| crystal | space group | case | theory | remark | result | experimental value |
|---|---|---|---|---|---|---|
| GeNb₄S₈ | P6₃/mmc | - | r2SCAN+rVV10 | - | volume per atom 19.9 Å³ per atom | - |
| InScSe₃ | Cmc2₁ | - | DD-r2SCANH with spin-orbit coupling | - | computed energy band gap 2.21 eV | - |
| Mg₃Ru₂ | P4/mbm | - | r2SCAN meta-GGA | - | net spin moment 0.29 μB per atom | - |
| GaN₇Sc₇ | P4/mmm | - | r2SCAN meta-GGA | - | formation energy from the elements -1.94 eV/atom | - |
| Cd₁₂GdHg₂LiS₁₆ | Cm | - | r2SCAN+rVV10 | - | formation energy from the elements -0.83 eV/atom | - |
| B₁₁Ba₄FO₂₀(0 0 1) | Cmc2₁ | - | r2SCAN meta-GGA | perhaps lowered by a distortion | specific surface energy 1.08 J m⁻² | - |
| Ca₃GeNaSe₃ | I4̄3m | - | r2SCAN meta-GGA | - | computed energy band gap 1.79 eV | - |
| α-NiMoO4 | C2/m | - | r2SCAN+rVV10 | - | maximum on-site magnetic moment 1.62 μ_B; magnetisation μ_0M 0.00 T; E(lowest non-FM order) − E(FM) -1 meV per magnetic atom | ordered moment = 1.62 μB (for Ni, 1.5 K, neutron powder diffraction) |
| RuPdAl2 | Pmma | - | r2SCAN meta-GGA | - | density 7.97 g/cm^3; decomposition energy (negative if stable) 29 meV/atom; cohesive energy (E_coh) 5.27 eV/atom; total density of states (TDOS) at E_F 0.29 per eV per atom | - |
| CdO₄Zn₃ | P2₁ | - | HSE06 hybrid DFT | - | computed energy band gap 2.00 eV | CdO4Zn3 (alloy, P63mc): band gap = 2.46 eV (film, near-band-edge luminescence) |
| BiNaSe₂ | R3̄m | - | DD-r2SCANH with spin-orbit coupling | - | computed energy band gap 1.26 eV | - |
| AuCs₇I₈O₄₈Sn₈ | C2 | - | r2SCAN meta-GGA | - | density 4.88 g/cm^3; decomposition energy (negative if stable) 69 meV/atom; cohesive energy (E_coh) 3.58 eV/atom | - |
| Pd₂Ta | Immm | neutral Va_Pd | DFT-LDA | - | net moment change per monovacancy (ΔM_vac) 0.00 μ_B | - |
| Ag₂Mg₃Si₂ | I4̄2d | - | r2SCAN+rVV10 | - | computed energy band gap 0.00 eV | - |
| AlO₂Rb(1 1 1) | Fd3̄m | - | r2SCAN meta-GGA | - | specific surface energy 1.05 J m⁻² | - |
| Cs₆Sb₂Se₇ | P1̄ | - | HSE06+D3 | - | computed energy band gap 2.06 eV | - |
| Hf₇O₁₆Sn | P1 | - | r2SCAN meta-GGA | - | formation energy from the elements -3.53 eV/atom | - |
| AsInTe₃ | P2₁/m | - | r2SCAN+rVV10 | - | elongation of the Wulff shape 1.09; Wulff shape flatness 2.04; percentage of total facet area from the dominant form in the equilibrium morphology 43 %; area-weighted mean surface energy from the Wulff construction 0.28 J m⁻²; formation energy E_f of 5 nm NPs -0.118 eV/atom; Wulff shape sphericity Ψ 0.84 | - |
| Fe5Sb2Te2 | P42/m | - | r2SCAN meta-GGA | - | formation energy from the elements 0.01 eV/atom | - |
| GeSnY(0 2 1) | Cmcm | - | r2SCAN meta-GGA | - | specific surface energy 0.90 J m⁻² | - |
| AsHfRbS | P2₁/c | - | r2SCAN meta-GGA | - | formation energy from the elements -1.33 eV/atom | - |
| Al₂Ru₃Sc(3 1 1) | Cmmm | - | r2SCAN meta-GGA | on (311), with the saddle 0.05 eV below the gas | energy barrier for dissociating gaseous N₂ on the surface (r²SCAN) 0.00 eV | - |
| ZrAl3-type Pd₃Tl | I4/mmm | Bᵢ | r2SCAN meta-GGA | - | binding energy of an extra boron atom to the host lattice 0.97 eV; volume change on inserting one B atom 9.2 Å3; net cell magnetic moment change ΔM for one added B atom 0.00 μ_B | - |
| O₂Si(1 0 0) | I4̄2d | - | r2SCAN meta-GGA | - | IP 5.49 eV | O2Si (amorphous): ionisation energy = 9.4 eV |